At the rVV10 level, BiRuO3 (space group R3c) (remark: doubtful) shows a mean density of states in a window of roughly ±0.4 eV centred on E$_{F}$ of 0.631 states/eV per atom. According to GGA-PBEsol, substitutional Zn on the Ga site (Zn$_\text{Ga}$) in L12 GaFe$_{3}$ (x_Zn = 12.5%) has a mean density of states in a window of roughly ±0.4 eV centred on E$_{F}$ of 0.673 states/eV per atom, a spin polarization ratio near the Fermi energy of -20.78 %, a total magnetization of the cell of 55.01 μB and a maximum spin magnetic moment on a single atom of 2.323 μB. At the GGA-PBEsol level, orthorhombic Al$_{12}$WNbTa$_{2}$ (space group Pmmm) shows a mean density of states in a window of roughly ±0.4 eV centred on E$_{F}$ of 0.242 states/eV per atom. According to GGA-PBEsol, substitutional Zr on the Ti site (Zr$_\text{Ti}$) in orthorhombic ordered Hf$_{0.75}$Ti$_{0.25}$C (space group Cmmm) (1 out of 4) has a mean density of states in a window of roughly ±0.4 eV centred on E$_{F}$ of 0.153 states/eV per atom. At the GGA-PBE level, tetragonal PbInPd$_{6}$ (space group P4/mmm) (remark: doubtful) shows a mean density of states in a window of roughly ±0.4 eV centred on E$_{F}$ of 0.516 states/eV per atom. At the GGA-PBE level, a neutral Se vacancy (V$_\text{Se}$) (next to 3 Mo) in hexagonal MoTaSe$_{4}$ (space group P-6m2) (24 atoms/cell) shows a mean density of states in a window of roughly ±0.4 eV centred on E$_{F}$ of 0.491 states/eV per atom. At the GGA-PBE level, neutral antisite Al on the Si sublattice (Al$_\text{Si}$) in trigonal SiAl$_{2}$ (space group P-3m1) (27 atoms/cell) shows a mean density of states in a window of roughly ±0.4 eV centred on E$_{F}$ of 0.418 states/eV per atom. At the GGA-PBE level, substitutional W on the Ta site (W$_\text{Ta}$) in a sheet of PdTa$_{2}$S$_{6}$ (x_W = 25%) shows a mean density of states in a window of roughly ±0.4 eV centred on E$_{F}$ of 0.180 states/eV per atom. According to GGA-PBE, substitutional Sb on the Te site (Sb$_\text{Te}$) in rhombohedral PtTe (space group R-3m) (x_Sb = 12.5%) has a mean density of states in a window of roughly ±0.4 eV centred on E$_{F}$ of 0.461 states/eV per atom. At the GGA-PBEsol level, neutral antisite Ca on the In sublattice (Ca$_\text{In}$) in hexagonal In$_{2}$Ca (space group P6$_{3}$/mmc) (36 atoms/cell) shows a mean density of states in a window of roughly ±0.4 eV centred on E$_{F}$ of 0.256 states/eV per atom. According to GGA-PBEsol, orthorhombic AlFe$_{2}$B$_{2}$ (space group Cmmm) has a mean density of states in a window of roughly ±0.4 eV centred on E$_{F}$ of 0.496 states/eV per atom, a spin polarization ratio near the Fermi energy of -4.94 % and a maximum spin magnetic moment on a single atom of 1.208 μB. Experimentally, it has an ordered moment of 1.4 μB (orthorhombic AlFe2B2 type, for Fe, neutron powder diffraction). According to PBE+rVV10L, tetragonal ordered W$_{0.5}$Mo$_{0.5}$Ge$_{0.5}$Si$_{1.5}$ (space group P4mm) has a mean density of states in a window of roughly ±0.4 eV centred on E$_{F}$ of 0.154 states/eV per atom.